Volume: calculated and measured

C4H12CuN8 (P-1)
- experiment: 9.36 Å³/atom (293 K, diffraction)
- calculated, r2SCAN+rVV10: 8.65 Å³/atom

Na6ZnSn2 (C2/m)
- experiment: 28.26 Å³/atom (293 K, diffraction)
- calculated, DFT-PBEsol: 27.53 Å³/atom
- calculated, PET-OMat-S (machine-learned potential): 28.97 Å³/atom
- calculated, DFT-PBE: 28.64 Å³/atom
- calculated, DFT-r2SCAN: 27.9 Å³/atom
- calculated, DFT (LDA): 25.7 Å³/atom

K2NdP2S7 (P21/c)
- experiment: 25.19 Å³/atom (diffraction)
- calculated, r2SCAN+rVV10: 25.07 Å³/atom

CsMnCl3 (R-3m)
- experiment: 27.94 Å³/atom (diffraction)
- calculated, r2SCAN+rVV10: 26.96 Å³/atom
- calculated, r2SCAN+U: 28.48 Å³/atom
- calculated, r2SCAN+U+rVV10: 27.5 Å³/atom
- calculated, DFT-PBE: 28.88 Å³/atom
- calculated, DFT-r2SCAN: 27.94 Å³/atom

(VO)2F4·3H2O (C2/c)
- experiment: 9.77 Å³/atom (173 K, diffraction)
- calculated, r2SCAN+U+rVV10: 9.2 Å³/atom

NdP3O9 (C2221)
- experiment: 13.35 Å³/atom (diffraction)
- calculated, r2SCAN+rVV10: 13.29 Å³/atom
- calculated, DFT-HSE06: 13.62 Å³/atom
- calculated, DFT-r2SCAN: 13.5 Å³/atom

SrNi2(PO4)2·2H2O (C2/m)
- experiment: 9.52 Å³/atom (296 K, diffraction)
- calculated, r2SCAN+U+rVV10: 9.41 Å³/atom
- calculated, r2SCAN+U: 9.52 Å³/atom

C5H10N7NaO2 (P-1)
- experiment: 9.58 Å³/atom (178 K, diffraction)
- calculated, r2SCAN+rVV10: 9.07 Å³/atom

C12H8O2S (C2/c)
- experiment: 10.61 Å³/atom (173 K, diffraction)
- calculated, rVV10: 10.28 Å³/atom
- calculated, r2SCAN+D3(BJ): 10.26 Å³/atom
- calculated, HSE06+D3: 10.47 Å³/atom
- calculated, PET-OMat-S+D3(BJ) (machine-learned potential): 10.12 Å³/atom

YbPdSb (Pnma)
- experiment: 21.76 Å³/atom (diffraction)
- calculated, DFT-r2SCAN: 22.05 Å³/atom

Ba3YB9O18 (P63/m)
- experiment: 12.20 Å³/atom (293 K, diffraction)
- calculated, DFT-r2SCAN: 12.26 Å³/atom

C4H10DyN3O12 (P-1)
- experiment: 9.94 Å³/atom (296 K, diffraction)
- calculated, r2SCAN+rVV10: 9.4 Å³/atom